DFT results

1. indium gallium zinc oxide (InGaZnO4) (space group R3m), -3% isotropic strain within the (11-20) plane: r²SCAN theoretical bandgap energy 1.79 eV [lab value: unstrained InGaZnO4 (R-3m): band gap = 3.27 eV (powder, optical gap)]
2. TiMoAgAl (space group Pmmm): vdW-DF3-opt1 DOS near EF (about ±0.2 eV) 0.529 states/eV per atom, mean Fermi speed 3.186 10⁵ m/s